DFT results

At the HISS level, a (010)-oriented surface of Sn6CuLa2 [Amm2] (8.9-Å-thick slab) shows a calculated bandgap of 0.00 eV.
According to HSE, a (010) film of FeCoSi (about 7 Å thick, with Rh for the outermost Co) has a calculated bandgap of 0.00 eV.
At the GGA-PBEsol level, a (001)-oriented surface of Al3Ga2Zr [C2/c] (15.6-Å-thick slab) shows a calculated bandgap of 0.00 eV.
At the HSE12 level, a (100)-oriented surface of BiVO3 [Pnma] (8.4-Å-thick slab) shows a calculated bandgap of 2.49 eV.
At the GGA-PBEsol level, RhPt8Pd2 [C2/m] shows a calculated bandgap of 0.00 eV.
According to HISS+SOC, a (010)-oriented surface of AgBaSbSe3 [P2_1/m] (12.7-Å-thick slab) has a calculated bandgap of 1.88 eV.
At the HSE06+D3(BJ) level, TiSbSe4 [C2/m] shows a calculated bandgap of 0.00 eV.
At the PBEsol+DMFT level, a (101)-oriented surface of Al3FeMn2 [P4/mmm] (10.8-Å-thick slab) shows a calculated bandgap of 0.00 eV.
At the HSE level, SnCa2Sr4GeTe8 [C2/m] shows a calculated bandgap of 2.20 eV.
At the HSE level, ZnCuPt2Sc4 [R-3m] shows a calculated bandgap of 0.00 eV.
According to HSEsol+SOC, the (101) surface of AgBiOSe [P4/nmm] (3.7 Å film) has a calculated bandgap of 1.49 eV. When bulk AgBiOSe (P4/nmm) is measured, the band gap is 0.96 eV (powder, optical characterization).
At the GGA-PBEsol level, a (101)-oriented surface of Be2SrP2 [I4/mmm] (10.5-Å-thick slab) shows a calculated bandgap of 0.75 eV.
According to HSE, a (10-10)-oriented surface of Mg3N2 [P6_3/mmc] (12.0-Å-thick slab) has a calculated bandgap of 1.26 eV. Experimentally, bulk Mg3N2 (Ia-3) has a band gap of 2.8 eV.
According to HISS, a (100)-oriented surface of PtK2Sb2 [Cmcm] (13.8-Å-thick slab) (remark: doubtful: the cells may differ in a second way, such as a distortion that only some of them made, so their differences needn't come from the stated change) has a calculated bandgap of 1.32 eV.
According to HSE, a (110)-oriented surface of Ru2Y4Mg3 [P2/m] (10.2-Å-thick slab) has a calculated bandgap of 0.00 eV.
According to HSE, AlGa3In2P4Sb2 [Cm] has a calculated bandgap of 0.52 eV.